{"formula": "Fe₂CoGa", "sg": "F4̄3m", "xc": "LDA", "mean atomic volume [Å³ per atom]": 10.8, "observed": "Fe2CoGa (Fm-3m): volume = 11.99 Å³/atom (diffraction)"}
{"formula": "potassium triborate", "sg": "P2₁/c", "xc": "HSEsol", "mean atomic volume [Å³ per atom]": 11.9}
{"formula": "ZrIrSn", "sg": "P6̄2c", "xc": "HSE06", "mean atomic volume [Å³ per atom]": 19.0, "observed": "ZrIrSn (P-62m): volume = 18.88 Å³/atom (diffraction)"}
{"formula": "BaFe₂Se₃", "sg": "Pnma", "xc": "RPBE", "mean atomic volume [Å³ per atom]": 27.2, "observed": "volume = 25.21 Å³/atom (300 K, diffraction)"}